Computed values

Formula, Symmetry, System, Theory, Remark, Result, experiment
orthorhombic Cr2ZrTiN4, Pmm2, -, rSCAN, doubtful, electronic density of states near the Fermi level (within about 0.2 eV) 0.254 states/eV per atom; near-EF spin polarization -48.79 %; largest local magnetic moment (spin contribution) 2.574 μB, -
hexagonal TaW2N3, P-6m2, -, RPBE, -, electronic density of states near the Fermi level (within about 0.2 eV) 0.402 states/eV per atom, -
monoclinic NiFe, C2/m, -0.75% biaxial strain in the (001) plane, DFT-LDA, -, electronic density of states near the Fermi level (within about 0.2 eV) 0.837 states/eV per atom; mean magnitude of the group velocity on the Fermi surface 3.152 10⁵ m/s; near-EF spin polarization -61.32 %; largest local magnetic moment (spin contribution) 2.657 μB, "unstrained NiFe (alloy, Fm-3m): ordered moment = 2.6 μB (for Fe, neutron diffuse scattering)"
monoclinic TaVSe5, Pm, -, DFT (PBE), -, electronic density of states near the Fermi level (within about 0.2 eV) 0.694 states/eV per atom; near-EF spin polarization 39.60 %; largest local magnetic moment (spin contribution) 1.051 μB, -
tetragonal CsLiAu2, P4/mmm, at 2 GPa, PW91, doubtful, electronic density of states near the Fermi level (within about 0.2 eV) 0.113 states/eV per atom, -
orthorhombic CoB (cobalt monoboride), Pnma, "-3.6% uniaxial strain along [100], other dimensions held", DFT-LDA, doubtful, electronic density of states near the Fermi level (within about 0.2 eV) 0.106 states/eV per atom, -
orthorhombic PtPb4, Ccce, on the lattice of PtSn4, DFT (PBEsol), -, electronic density of states near the Fermi level (within about 0.2 eV) 0.377 states/eV per atom, -
tetragonal SiSn, I-4m2, at 3 GPa, DFT (PBE), -, electronic density of states near the Fermi level (within about 0.2 eV) 0.398 states/eV per atom; mean magnitude of the group velocity on the Fermi surface 12.47 10⁵ m/s, -
trigonal Pt2Pd3Ge2Si3, P3m1, -, DFT (PBEsol), -, electronic density of states near the Fermi level (within about 0.2 eV) 0.399 states/eV per atom, -
tetragonal SrCaRu2O6, I-42m, +1.5% biaxial strain in the (100) plane, DFT (PBE), -, "electronic density of states near the Fermi level (within about 0.2 eV) 0.419 states/eV per atom; near-EF spin polarization -52.94 %; largest local magnetic moment (spin contribution) 1.374 μB; strain-induced change in total energy 4.118 meV per atom; average in-plane normal stress (+ tensile, − compressive) 3.874 GPa", -
hexagonal diamond Sn, P63/mmc, -, r2SCAN meta-GGA, doubtful, electronic density of states near the Fermi level (within about 0.2 eV) 0.022 states/eV per atom, -
tetragonal ZrCd2, I4/mmm, +1.5% biaxial strain in the (001) plane, DFT (PBEsol), -, "electronic density of states near the Fermi level (within about 0.2 eV) 0.662 states/eV per atom; mean magnitude of the group velocity on the Fermi surface 5.194 10⁵ m/s; strain-induced change in total energy 2.426 meV per atom; average in-plane normal stress (+ tensile, − compressive) 1.486 GPa", -